| Compound | Space group | measured | Method | Result |
|---|---|---|---|---|
| fcc nickel | - | volume = 10.94 Å³/atom (diffraction) | EAM (force field) | average volume per atom 10.9 Å3/atom |
| LaPd4Al | Cmmm | - | DFT (r2SCAN) | volumetric mass density 8.996 g/cc; average nearest-neighbor distance ⟨dNN⟩ 2.667 angstrom; a-axis lattice constant 5.645 angstrom; unit-cell parameter b 8.726 angstrom; c lattice constant 4.434 angstrom; average distance from the Al site to its 8 nearest neighbors 2.607 angstrom |